{"compound": "platinum palladium silicide Pt3Pd5Si4", "space_group": "#156", "method": "MACE-MPA-0 (machine-learned potential)", "shear modulus (VRH average) [GPa]": 52.71, "polycrystalline Young's modulus (Hill) [GPa]": 141.7, "elastic stiffness c11 [GPa]": 247.2, "elastic stiffness c12 [GPa]": 144.6, "elastic stiffness c13 [GPa]": 125.4, "elastic stiffness c33 [GPa]": 148.4}
{"compound": "gallium aluminum nitride GaAlN2", "space_group": "#156", "method": "GW (G₀W₀@PBE)", "computed band-gap energy [eV]": 4.1}
{"compound": "Pb2SeTe", "space_group": "#166", "method": "PBEsol0", "computed band-gap energy [eV]": 1.5, "measured": "PbSe0.5Te0.5 (alloy, Fm-3m): band gap 0.3 eV (300 K, optical gap)"}
{"compound": "TlGeI3", "space_group": "#11", "method": "DFT-LDA", "remark": "doubtful: it includes the strain energy of another functional's geometry", "E_f [eV atom⁻¹]": -0.6}
{"compound": "Hf4WSi5", "space_group": "R-3m", "system": "at 3 GPa", "method": "r2SCAN meta-GGA", "cell volume per atom [A^3/atom]": 18}
{"compound": "scandium barium niobium oxide ScBa2NbO6", "space_group": "#38", "system": "on the lattice of ScPb2NbO6", "method": "r2SCAN meta-GGA", "remark": "doubtful", "hole effective mass mh* harmonically averaged over directions [m0]": 1.671}
{"compound": "ZrTa5C6", "space_group": "P-3m1", "system": "-1% uniaxial strain along [11-20]", "method": "DFT (PBEsol)", "computed band-gap energy [eV]": 0.0}
{"compound": "ScSi2TaO8", "space_group": "#119", "method": "DFT (PBE)", "effective mass of electrons [m0]": 1.74}
{"compound": "PbSnSbBi", "space_group": "R3m", "method": "LAK", "electronic density of states near the Fermi level (within about 0.2 eV) [states/eV per atom]": 0.449, "Fermi-surface average of vF [10⁵ m/s]": 6.863}
{"compound": "cubic perovskite SrNbO3", "space_group": "#221", "system": "-1.5% uniaxial strain along [110]", "method": "DFT (PBE)", "lowest optical-branch frequency at the BZ center (negative for an imaginary mode) [cm-1]": 77.56}
{"compound": "Ti5Nb2N7", "space_group": "C2/m", "system": "C2/m order with 48% unlike pairs", "method": "DFT (PBE)", "cell volume per atom [A^3/atom]": 10}
{"compound": "rutile tungsten dioxide", "method": "DFT (PBE)", "E_f [eV atom⁻¹]": -1.9, "measured": "WO2 (P21/c): formation enthalpy -589.9 kJ/mol (298 K)"}
{"compound": "Cd5SSe4", "space_group": "#71", "method": "DFT (PBEsol)", "E_f [eV atom⁻¹]": -0.5}
{"compound": "InAuCu", "space_group": "Imma", "method": "DFT (PBE)", "ρ_calc [g/cm3]": 11.41, "average nearest-neighbor distance [Å]": 2.760, "a [Å]": 5.364, "b-axis lattice constant [Å]": 5.631, "lattice parameter c [Å]": 7.235, "mean distance between the indium site and the 16 closest atoms [Å]": 3.186}
{"compound": "Na9Sn4", "space_group": "Cmcm", "system": "+1.5% shear strain between [010] and [001]", "method": "PET-OMat-S (machine-learned potential)", "E(ε) − E(0) [meV/atom]": 0.146, "σ_shear [GPa]": 0.112}
{"compound": "copper zinc tin oxide Cu2ZnSnO4", "space_group": "#164", "method": "DFT (PBE)", "cell volume per atom [A^3/atom]": 14}
{"compound": "CrNbO2S2", "space_group": "Cmmm", "method": "DFT (PBE)", "magnetic moment [Bohr magnetons per atom]": 0.5}
{"compound": "ScInGaAlO6", "space_group": "R3", "system": "+3% biaxial strain in the (0001) plane", "method": "MACE-MPA-0 (machine-learned potential)", "cell volume per atom [A^3/atom]": 11}
{"compound": "akimotoite (MgSiO3)", "space_group": "R-3", "method": "DFT-LDA", "ρ_calc [g/cm3]": 3.893, "average nearest-neighbor distance [Å]": 1.800, "a [Å]": 4.701, "lattice parameter c [Å]": 13.43, "mean distance between the silicon site and the 6 closest atoms [Å]": 1.787, "measured": "density 3.8 g/cm³ (ilmenite, 298 K), a = 4.728, c = 13.559 Å (ilmenite type)"}
{"compound": "hafnium zirconium nitride Hf4ZrN5", "space_group": "#139", "system": "-1% biaxial strain in the (001) plane", "method": "DFT-LDA", "cell volume per atom [A^3/atom]": 11}
{"compound": "HfPd2NiSi4", "space_group": "Pm", "method": "DFT (PBEsol)", "E_f [eV atom⁻¹]": -0.5}
{"compound": "Gd-Pd-Ga compound GdPd2Ga", "space_group": "#62", "method": "PBE+U", "magnetic moment [Bohr magnetons per atom]": 1.8}
{"compound": "monoclinic hafnia", "system": "+1% biaxial strain in the (010) plane, other dimensions held", "method": "PET-OMAD-S (machine-learned potential)", "E(ε) − E(0) [meV/atom]": 2.795, "mean in-plane stress σ∥ (positive = tensile) [GPa]": 3.986}
{"compound": "gold tin antimonide AuSn8Sb", "space_group": "#21", "method": "r2SCAN meta-GGA", "a [Å]": 6.508, "b-axis lattice constant [Å]": 12.59, "lattice parameter c [Å]": 6.734, "ρ_calc [g/cm3]": 7.637, "average nearest-neighbor distance [Å]": 2.931, "minimum first-shell distance around Au [Å]": 2.870}
{"compound": "indium gallium aluminum phosphide InGaAlP3", "space_group": "#8", "system": "Cm order with 57% unlike pairs", "method": "DFT-LDA", "remark": "doubtful: it includes the strain energy of another functional's geometry", "energy relative to the Cm ordering with 71% unlike pairs [meV/atom]": 8.572}
{"compound": "tin carbide Sn5C3", "space_group": "#215", "method": "PET-MAD-S 1.6 (machine-learned potential)", "remark": "without LO-TO splitting", "maximum zone-center phonon frequency (no LO-TO splitting) [cm-1]": 501}
{"compound": "titanium orthosilicate", "space_group": "#216", "method": "DFT (PBE)", "cell volume per atom [A^3/atom]": 21}
{"compound": "Sr2ZrTiO6", "space_group": "I4/m", "system": "-0.5% uniaxial strain along [001]", "method": "HSE03", "computed direct band gap [eV]": 3.960}
{"compound": "Ag3AsSe3", "space_group": "R3c", "system": "+2.25% biaxial strain in the (0001) plane, other dimensions held", "method": "DFT (PBEsol)", "hole effective mass mh* harmonically averaged over directions [m0]": 0.467, "E(ε) − E(0) [meV/atom]": 5.004, "mean in-plane stress σ∥ (positive = tensile) [GPa]": 1.709}
{"compound": "Pb2TiZrO6", "space_group": "I4mm", "method": "HSE06 hybrid DFT", "computed band-gap energy [eV]": 3.7}
{"compound": "MgZnO2", "space_group": "P-4m2", "method": "DFT (PBE)", "lowest optical-branch frequency at the BZ center (negative for an imaginary mode) [cm-1]": 181.4}
{"compound": "zirconium molybdenum nitride ZrMoN2", "space_group": "#187", "method": "PET-OMAD-S (machine-learned potential)", "lowest optical-branch frequency at the BZ center (negative for an imaginary mode) [cm-1]": 150.9}